Computed values

Within PBEsol, Lu2RhCuGe4 in Amm2 is found to have a density of states N(E) averaged over approximately E_F ± 0.2 eV of 0.287 states/eV per atom.

BaCu2Se2 in Pnma was studied in BEEF-vdW, where its mean atomic volume equals 22.8 Å³ per atom. In experiments on it, the volume is 21.78 Å³/atom (diffraction).